compound, symmetry, experimental value, functional, result
orthorhombic LuAcS₃, Pnma, -, DFT-r2SCAN, calculated smallest direct gap 1.05 eV
triclinic Zn₂(Se₂O₄)(SeO₃), P1, -, DFT-HSE06, calculated smallest direct gap 3.37 eV
monoclinic BiBrF₂, P2₁/m, -, r²SCAN+rVV10, calculated smallest direct gap 3.37 eV
CaGeP2S6, P21, -, DFT-HSE06, calculated smallest direct gap 3.38 eV
rhombohedral RbNa₂AlH₆, R3m, -, DFT-HSE06, calculated smallest direct gap 3.73 eV
monoclinic Nb₃SbS₆, Cm, -, DFT-HSE06, calculated smallest direct gap 0.73 eV
monoclinic RbAsSe₂, P2₁/c, -, r²SCAN+rVV10, calculated smallest direct gap 2.04 eV
rhombohedral TaB₂PO₈, R3, -, DFT-r2SCAN, calculated smallest direct gap 5.58 eV
monoclinic MoO₃, Pc, "MoO3 (orthorhombic alpha-MoO3, Pnma): smallest direct gap 3.2 eV (nanostructure, diffuse reflectance spectroscopy)", DFT-HSE06, calculated smallest direct gap 3.75 eV
tetragonal LuOCl, P4/nmm, -, DFT-HSE06, calculated smallest direct gap 6.48 eV
orthorhombic GeOsS, Pmn2₁, -, DFT-HSE06, calculated smallest direct gap 1.49 eV
orthorhombic KCuS, Pnma, -, DFT-HSE06, calculated smallest direct gap 2.97 eV
monoclinic RbSb₂F₇, P2₁/m, -, DFT-HSE06, calculated smallest direct gap 5.97 eV; calculated electronic band gap E_g with SOC included 5.92 eV
tetragonal LuOI, P4/nmm, -, DFT-HSE06, calculated smallest direct gap 4.56 eV
tetragonal NaRuO₄, I4₁/a, -, DFT-HSE06, calculated smallest direct gap 1.80 eV
tetragonal ThNCl, P4/nmm, -, DFT-HSE06, calculated smallest direct gap 4.08 eV; volumetric mass density 8.05 g/cm^3; ΔE vs. competing phases -299 meV atom⁻¹
LiAgBr2, Pmn21, -, DFT-HSE06, calculated smallest direct gap 3.47 eV
Tl2Te3, Immm, Tl2Te3 (C2/c): band gap 0.7 eV, DFT-r2SCAN, calculated smallest direct gap 0.51 eV
HgIn2Se4, C2/m, "HgIn2Se4 (I-4): band gap 1.45 eV; HgIn2Se4 (defect chalcopyrite, I-4): density 6.3 g/cm³", HSE06+D3, calculated smallest direct gap 1.03 eV; volumetric mass density 6.62 g/cm^3
CaIrO3-type Al2O3, Cmcm, "Al2O3 (α, R-3c): band gap 8.8 eV (direct)", DFT-HSE06, calculated smallest direct gap 6.55 eV
K2NaSbSe4, I-42m, -, DFT-HSE06, calculated smallest direct gap 2.27 eV
rock-salt SrO, Fm3̄m, "smallest direct gap 5.79 eV (at X, at an unstated temperature, by optical measurements, on a single crystal)", DFT-HSE06, calculated smallest direct gap 4.89 eV
Si5O(PO4)6, R-3, -, DFT-HSE06, calculated smallest direct gap 7.85 eV
Zr5Ti3Ge4O24, C2, -, DFT-r2SCAN, calculated smallest direct gap 3.48 eV
tetragonal TlAlO₂, I4̄2d, -, DFT-HSE06, calculated smallest direct gap 3.69 eV
Ba3SiO, Pnma, -, DFT-HSE06, calculated smallest direct gap 0.70 eV; volumetric mass density 4.92 g/cm^3; ΔE vs. competing phases -3 meV atom⁻¹
orthorhombic SrSc₂S₄, Cmcm, -, DFT-HSE06, calculated smallest direct gap 2.26 eV; volumetric mass density 3.35 g/cm^3; ΔE vs. competing phases 31 meV atom⁻¹
Li2BrCl, R-3m, -, DFT-HSE06, calculated smallest direct gap 6.36 eV
spinel LiZnNbO₄, -, -, DFT-HSE06, calculated smallest direct gap 4.73 eV
tetragonal CsAgBr₂, P4/nmm, -, r²SCAN+rVV10, calculated smallest direct gap 2.86 eV
ZrGeTe3Se, P21/m, -, DFT-HSE06, calculated smallest direct gap 0.42 eV; calculated electronic band gap E_g with SOC included 0.37 eV
monoclinic Li₃MoO₄, Pc, -, r²SCAN+U, calculated smallest direct gap 1.33 eV